* CeGd₂In₃ (P4/mmm): PET-OMat-S (machine-learned potential) second-order elastic constant C44 45.43 GPa, isotropic Poisson ratio (VRH) 0.292, longitudinal acoustic velocity (polycrystalline average) 2.860 km s⁻¹, transverse sound velocity vt of the polycrystalline aggregate 1.550 km s⁻¹, Debye temperature (elastic) 170.6 K
* Ta₃Cu₄ (I4/mmm): MACE-MPA-0 (machine-learned potential) second-order elastic constant C44 76.93 GPa, isotropic Poisson ratio (VRH) 0.367, longitudinal acoustic velocity (polycrystalline average) 4.174 km s⁻¹, transverse sound velocity vt of the polycrystalline aggregate 1.915 km s⁻¹, Debye temperature (elastic) 262.2 K
* Nb₃Co₄Al (P4/mmm): MACE-MPA-0 (machine-learned potential) second-order elastic constant C44 81.37 GPa, isotropic Poisson ratio (VRH) 0.342, longitudinal acoustic velocity (polycrystalline average) 6.074 km s⁻¹, transverse sound velocity vt of the polycrystalline aggregate 2.974 km s⁻¹, Debye temperature (elastic) 415.6 K
* CsLiZnTe₂ (I4̄m2): PET-OMAD-S (machine-learned potential) second-order elastic constant C44 14.39 GPa, isotropic Poisson ratio (VRH) 0.225, longitudinal acoustic velocity (polycrystalline average) 2.815 km s⁻¹, transverse sound velocity vt of the polycrystalline aggregate 1.677 km s⁻¹, Debye temperature (elastic) 177.9 K
* B2AsBi (R3m): PET-MAD-S 1.6 (machine-learned potential) second-order elastic constant C44 74.97 GPa, isotropic Poisson ratio (VRH) 0.179, longitudinal acoustic velocity (polycrystalline average) 5.344 km s⁻¹, transverse sound velocity vt of the polycrystalline aggregate 3.342 km s⁻¹, Debye temperature (elastic) 425.7 K
* In5AlP3Sb3 (P3m1): DFT-PBEsol second-order elastic constant C44 22.14 GPa, isotropic Poisson ratio (VRH) 0.299, empirically estimated Vickers hardness 3.748 GPa, longitudinal acoustic velocity (polycrystalline average) 4.138 km s⁻¹, transverse sound velocity vt of the polycrystalline aggregate 2.214 km s⁻¹, Debye temperature (elastic) 239.8 K
* 9R-ZnS: Stillinger-Weber (force field) second-order elastic constant C44 20.41 GPa, isotropic Poisson ratio (VRH) 0.372, longitudinal acoustic velocity (polycrystalline average) 5.159 km s⁻¹, transverse sound velocity vt of the polycrystalline aggregate 2.327 km s⁻¹, Debye temperature (elastic) 289.1 K [measured: ZnS (F-43m): Poisson's ratio 0.32 (295 K, Voigt-Reuss-Hill average of measured elastic constants), transverse speed of sound 2.776 km/s (295 K, Voigt-Reuss-Hill average of measured elastic constants); ZnS (cubic, F-43m): Debye temperature 315 K (300 K); ZnS (β, F-43m): longitudinal speed of sound 5.51 km/s]
* Li2MnCl4 (I-42m): MACE-MPA-0 (machine-learned potential) second-order elastic constant C44 9.60 GPa, isotropic Poisson ratio (VRH) 0.285, longitudinal acoustic velocity (polycrystalline average) 3.333 km s⁻¹, transverse sound velocity vt of the polycrystalline aggregate 1.827 km s⁻¹, Debye temperature (elastic) 205.6 K
* MgCdZn₂O₄ (R3m): MACE-MPA-0 (machine-learned potential) second-order elastic constant C44 24.77 GPa, isotropic Poisson ratio (VRH) 0.361, longitudinal acoustic velocity (polycrystalline average) 5.389 km s⁻¹, transverse sound velocity vt of the polycrystalline aggregate 2.513 km s⁻¹, Debye temperature (elastic) 354.6 K
* ZrTaFe2Ir2Ga2 (P-4m2): MACE-MPA-0 (machine-learned potential) second-order elastic constant C44 100.2 GPa, isotropic Poisson ratio (VRH) 0.350, longitudinal acoustic velocity (polycrystalline average) 4.739 km s⁻¹, transverse sound velocity vt of the polycrystalline aggregate 2.275 km s⁻¹, Debye temperature (elastic) 310.4 K
* Ca₂Ag (I4/mcm): PET-OMAD-S (machine-learned potential) second-order elastic constant C44 15.68 GPa, isotropic Poisson ratio (VRH) 0.270, longitudinal acoustic velocity (polycrystalline average) 3.810 km s⁻¹, transverse sound velocity vt of the polycrystalline aggregate 2.138 km s⁻¹, Debye temperature (elastic) 229.1 K
* Nb₂RuMo (P4/mmm): PET-OMat-S (machine-learned potential) second-order elastic constant C44 67.01 GPa, isotropic Poisson ratio (VRH) 0.331, longitudinal acoustic velocity (polycrystalline average) 5.869 km s⁻¹, transverse sound velocity vt of the polycrystalline aggregate 2.950 km s⁻¹, Debye temperature (elastic) 386.7 K
* Ni₂Al₃ (P3̄m1), in the unit cell of Rh₂Al₃: PET-OMat-S (machine-learned potential) second-order elastic constant C44 65.76 GPa, isotropic Poisson ratio (VRH) 0.170, longitudinal acoustic velocity (polycrystalline average) 6.061 km s⁻¹, transverse sound velocity vt of the polycrystalline aggregate 3.823 km s⁻¹, Debye temperature (elastic) 501.2 K
* Ti₅Al₂CN₂ (R3̄m): MACE-MPA-0 (machine-learned potential) second-order elastic constant C44 121.2 GPa, isotropic Poisson ratio (VRH) 0.216, longitudinal acoustic velocity (polycrystalline average) 8.488 km s⁻¹, transverse sound velocity vt of the polycrystalline aggregate 5.106 km s⁻¹, Debye temperature (elastic) 721.1 K
* BaYRe₄P₄ (P4/mmm), P = 3 GPa: MACE-MPA-0 (machine-learned potential) second-order elastic constant C44 51.05 GPa, isotropic Poisson ratio (VRH) 0.332, longitudinal acoustic velocity (polycrystalline average) 4.175 km s⁻¹, transverse sound velocity vt of the polycrystalline aggregate 2.096 km s⁻¹, Debye temperature (elastic) 265.3 K
* Ni₃Sb (Pm3̄m): WC second-order elastic constant C44 76.27 GPa, isotropic Poisson ratio (VRH) 0.334, longitudinal acoustic velocity (polycrystalline average) 5.361 km s⁻¹, transverse sound velocity vt of the polycrystalline aggregate 2.679 km s⁻¹, Debye temperature (elastic) 385.2 K
* Ta₆Al₇ (R3̄m): PET-OMat-S (machine-learned potential) second-order elastic constant C44 70.51 GPa, isotropic Poisson ratio (VRH) 0.266, longitudinal acoustic velocity (polycrystalline average) 5.171 km s⁻¹, transverse sound velocity vt of the polycrystalline aggregate 2.921 km s⁻¹, Debye temperature (elastic) 381.4 K
* Ba₃ZnP₂O (P4/mmm): SevenNet-l3i5 (machine-learned potential) second-order elastic constant C44 7.58 GPa, isotropic Poisson ratio (VRH) 0.340
* CoRu₆ (R3̄m): MACE-MPA-0 (machine-learned potential) second-order elastic constant C44 154.5 GPa, isotropic Poisson ratio (VRH) 0.240, longitudinal acoustic velocity (polycrystalline average) 6.795 km s⁻¹, transverse sound velocity vt of the polycrystalline aggregate 3.974 km s⁻¹, Debye temperature (elastic) 549.0 K
* ZnTe (P6₄22): Stillinger-Weber (force field) (remark: doubtful: it relaxed to a cell whose proportions differ from the given one's by over 8%) second-order elastic constant C44 32.06 GPa, isotropic Poisson ratio (VRH) 0.383, longitudinal acoustic velocity (polycrystalline average) 3.831 km s⁻¹, transverse sound velocity vt of the polycrystalline aggregate 1.671 km s⁻¹, Debye temperature (elastic) 187.7 K [measured: ZnTe (F-43m): Poisson's ratio 0.3 (isotropic average of measured elastic constants), longitudinal speed of sound 3.8 km/s (298 K); ZnTe (cubic, F-43m): Debye temperature 225 K (single crystal)]
* WNi₇ (I4/mmm): EAM (force field) second-order elastic constant C44 131.9 GPa, isotropic Poisson ratio (VRH) 0.353, longitudinal acoustic velocity (polycrystalline average) 5.075 km s⁻¹, transverse sound velocity vt of the polycrystalline aggregate 2.417 km s⁻¹, Debye temperature (elastic) 360.7 K
* Nb2Mn (P-3m1): PET-OMat-S (machine-learned potential) second-order elastic constant C44 75.18 GPa, isotropic Poisson ratio (VRH) 0.359, longitudinal acoustic velocity (polycrystalline average) 5.610 km s⁻¹, transverse sound velocity vt of the polycrystalline aggregate 2.630 km s⁻¹, Debye temperature (elastic) 351.4 K
* LaSb2O4Cl (P4/mmm): SevenNet-l3i5 (machine-learned potential) second-order elastic constant C44 1.94 GPa, isotropic Poisson ratio (VRH) 0.366
* HfZr3VO10 (R3m): SevenNet-0 (machine-learned potential) second-order elastic constant C44 127.6 GPa, isotropic Poisson ratio (VRH) 0.328, longitudinal acoustic velocity (polycrystalline average) 7.078 km s⁻¹, transverse sound velocity vt of the polycrystalline aggregate 3.579 km s⁻¹, Debye temperature (elastic) 539.4 K
* CdSe (R3m): PET-MAD-S 1.6 (machine-learned potential) second-order elastic constant C44 13.43 GPa, isotropic Poisson ratio (VRH) 0.351, longitudinal acoustic velocity (polycrystalline average) 3.550 km s⁻¹, transverse sound velocity vt of the polycrystalline aggregate 1.700 km s⁻¹, Debye temperature (elastic) 185.5 K [measured: CdSe (P63mc): Poisson's ratio 0.37, longitudinal speed of sound 3.86 km/s (single crystal, 300 K, piezoelectrically active mode), transverse speed of sound 1.59 km/s, Debye temperature 181 K]
* CrCo7 (P4/mmm): PET-OMat-S (machine-learned potential) second-order elastic constant C44 159.6 GPa, isotropic Poisson ratio (VRH) 0.226, longitudinal acoustic velocity (polycrystalline average) 5.941 km s⁻¹, transverse sound velocity vt of the polycrystalline aggregate 3.537 km s⁻¹, Debye temperature (elastic) 526.9 K
* Hf₈Ru₃Zn (P4/mmm): MACE-MPA-0 (machine-learned potential) second-order elastic constant C44 56.75 GPa, isotropic Poisson ratio (VRH) 0.328, longitudinal acoustic velocity (polycrystalline average) 4.162 km s⁻¹, transverse sound velocity vt of the polycrystalline aggregate 2.106 km s⁻¹, Debye temperature (elastic) 263.7 K
* YPtP (P6̄m2): PET-OMat-S (machine-learned potential) second-order elastic constant C44 54.32 GPa, isotropic Poisson ratio (VRH) 0.329, longitudinal acoustic velocity (polycrystalline average) 4.549 km s⁻¹, transverse sound velocity vt of the polycrystalline aggregate 2.296 km s⁻¹, Debye temperature (elastic) 286.4 K
* In₆Al₂Sb₃As₅ (R3m): PET-OMat-S (machine-learned potential) second-order elastic constant C44 21.69 GPa, isotropic Poisson ratio (VRH) 0.279, empirically estimated Vickers hardness 3.601 GPa, longitudinal acoustic velocity (polycrystalline average) 3.931 km s⁻¹, transverse sound velocity vt of the polycrystalline aggregate 2.176 km s⁻¹, Debye temperature (elastic) 230.9 K
* Mg₂BeCd₃Te₆ (P3m1): PET-MAD-S 1.6 (machine-learned potential) second-order elastic constant C44 10.72 GPa, isotropic Poisson ratio (VRH) 0.344, longitudinal acoustic velocity (polycrystalline average) 3.390 km s⁻¹, transverse sound velocity vt of the polycrystalline aggregate 1.652 km s⁻¹, Debye temperature (elastic) 173.0 K
* Hf₃SnS₅Se₃ (P3m1): PET-OMAD-S+D3(BJ) (machine-learned potential) second-order elastic constant C44 16.84 GPa, isotropic Poisson ratio (VRH) 0.230
* Ba₃Lu₂O₆ (I4/mmm): MACE-MPA-0 (machine-learned potential) second-order elastic constant C44 32.71 GPa, isotropic Poisson ratio (VRH) 0.339